Simulation summary

| crystal | symmetry | system | experiment | theory | computed minimum direct energy gap [eV] |
|---|---|---|---|---|---|
| orthorhombic tridymite (SiO<sub>2</sub>) | C222<sub>1</sub> | +1.2% (001) biaxial strain | unstrained SiO2 (P42/mnm): optical gap 8.75 eV (single crystal, 290 K, optical absorption threshold) | GGA-PBE | 5.490 |
| Sb<sub>2</sub>Te<sub>2</sub>Se | - | two-dimensional (2D) nanosheet, biaxial in-plane strain ε = +4% | - | HSE06@PBE | 1.165 |
| α-Li<sub>2</sub>O | - | at 4 GPa | - | r²SCAN | 6.711 |
| Ruddlesden–Popper Ba<sub>3</sub>Sn<sub>2</sub>O<sub>7</sub> | - | - | - | r²SCAN | 2.894 |
| AlBNP | P3m1 | constrained to the GaBNP lattice | - | HSE | 2.022 |
| InSc<sub>2</sub>N<sub>3</sub> | Cm | constrained to the InGa<sub>2</sub>N<sub>3</sub> lattice | - | GGA-PBE | 2.424 |
| CsKGe2Cl6 | P4/mmm | - | - | GGA-PBE | 0.613 |
| ZrO2 | P42/nmc | - | ZrO2 (tetragonal, P42/nmc): smallest direct gap 5.87 eV (film, nanostructure, 5 nm layers in Al2O3 nanolaminate, Al2O3 absorption subtracted, optical transmission and reflection) | optB88-vdW | 4.154 |
| KAlMo2O8 | P-3m1 | at 6 GPa | - | HSE06@PBE | 5.747 |
| Ba3HfTi2O9 | P4/mmm | +2.25% shear strain between [100] and [001] | - | HSE | 3.209 |
| InGaSe2 | P-6m2 | -1.6% biaxial strain in the (0001) plane | - | PBEsol+D3(BJ) | 0.855 |
| InGaO<sub>3</sub> | R3 | - | InGaO3 (β-Ga2O3 type, C2/m): band gap 3.3 eV (approximate) | HSE06@PBE | 3.411 |